DFT results

double perovskite TaLuCa2O6; DFT-PBE; volume per atom 13 Å³/atom
triclinic PbCaSiO5 [P-1]; DFT-r2SCAN; volume per atom 13 Å³/atom
monoclinic Be3OsB [Cm]; DFT-PBE; volume per atom 9 Å³/atom
trigonal VMnKO4 [P321]; DFT-PBEsol; volume per atom 16 Å³/atom; vs observed: VMnKO4 (P21/c): volume 14.10 Å³/atom (293 K, diffraction)
NaSbO3 [Fddd]; DFT-HSE06; volume per atom 13 Å³/atom; vs observed: NaSbO3 (R-3): volume 12.92 Å³/atom (diffraction)
hexagonal Ba3NaN [P6_3/mmc]; r2SCAN+rVV10; volume per atom 43 Å³/atom
Cr3(BO3)2 [C2/m]; r2SCAN+U; volume per atom 12 Å³/atom
orthorhombic VCoLiO4 [Imma]; r2SCAN+U; volume per atom 10 Å³/atom
hexagonal ZnLuGe [P6_3/mmc]; DFT-r2SCAN; volume per atom 19 Å³/atom
tetragonal Zn2RhLi3 [P4/mmm], ISPIN = 1; DFT-r2SCAN; volume per atom 16 Å³/atom
cubic Ga2RuNi [Fm-3m]; DFT-r2SCAN; volume per atom 13 Å³/atom
cubic Cr2CoSe4 [Fd-3m]; DFT-r2SCAN; volume per atom 20 Å³/atom
Pr2Mo2Si4C [Cmmm]; DFT-PBE; volume per atom 18 Å³/atom
hexagonal AgSrAs [P-6m2]; HSEsol; volume per atom 25 Å³/atom; vs observed: AgSrAs (P63/mmc): volume 24.55 Å³/atom (diffraction)
cubic Zn13La [Fm-3c]; r2SCAN+rVV10; volume per atom 15 Å³/atom
tetragonal HgSrSiS4 [I-4]; DFT-r2SCAN; volume per atom 24 Å³/atom